First-principles data

Task: estimate the optB88-vdW result for trigonal ReSSe (space group P-3m1).
Answer: theoretical band gap 0.00 eV
As measured, ReSSe (alloy, P-1) has an optical gap of 1.39 eV (exciton peak in optical absorption).

Q: What does PW91 give for α-silicon nitride (uniaxial [0001] strain of -1.5%)?
A: The theoretical band gap is 4.44 eV.
Experimentally, unstrained Si3N4 (P31c) has an optical gap of 5.6 eV (powder, diffuse reflectance edge).

Task: estimate the DFT-PBE result for orthorhombic MnPdPtCo (space group Pmmm) (uniaxial [010] strain of -2.4%).
Answer: theoretical band gap 0.00 eV

Q: What does PW91 give for Cd4HgSe5 (space group R3m)?
A: The theoretical band gap is 0.15 eV.

Task: estimate the DFT (r2SCAN) result for orthorhombic Al2TiLaO6 (space group Imm2) (lattice fixed to that of LaYAl2O6).
Answer: theoretical band gap 0.72 eV

Q: What does HSE06@PBE give for monoclinic Al2GaInSb4 (space group Cm) (uniaxial [001] strain of -0.5%)?
A: The theoretical band gap is 1.09 eV.

Task: estimate the PBE0@PBE result for orthorhombic AlB3N4 (space group Pmm2) (pressurized to 1 GPa).
Answer: theoretical band gap 4.50 eV

Task: estimate the SCAN result for Pb2SiGe3 (space group P3m1).
Answer: theoretical band gap 0.00 eV

Task: estimate the HSE06@PBE result for trigonal ZnCdMg4O6 (space group P-3m1).
Answer: theoretical band gap 3.94 eV

Task: estimate the DFT-PBE result for a sheet of Sr2CuO2I2.
Answer: theoretical band gap 0.00 eV

Task: estimate the LDA (VWN) result for trigonal GaAuTe2 (space group P-3m1).
Answer: theoretical band gap 0.00 eV

Task: estimate the DFT-PBEsol result for orthorhombic Ag2Se (silver selenide) (space group P2_12_12_1) ((001) plane strained biaxially by -1.5%).
Answer: theoretical band gap 0.00 eV
In experiments on unstrained Ag2Se (P212121), the band gap is 0.08 eV (293 K).

Q: What does HSE06@PBE give for rhombohedral ordered KCl0.5Br0.5 (space group R-3m)?
A: The theoretical band gap is 5.59 eV.

Task: estimate the DFT-PBEsol result for orthorhombic LaScO3 (space group Pnma) (+4.5% uniaxial strain along [100], other dimensions held).
Answer: theoretical band gap 3.75 eV
When unstrained LaScO3 (Pnma) is measured, the band gap is 6.0 eV (onset of optical conductivity).

Task: estimate the DFT-PBE result for monoclinic PtTi3Si4 (space group Pm) ((001) in-plane biaxial strain of +3%, no out-of-plane cell relaxation).
Answer: theoretical band gap 0.00 eV

Q: What does DFT-PBEsol give for zinc-blende gallium phosphide ((110) plane strained biaxially by +2%)?
A: The theoretical band gap is 1.23 eV.
When unstrained GaP (zinc blende, F-43m) is measured, the band gap is 2.34 eV (10 K).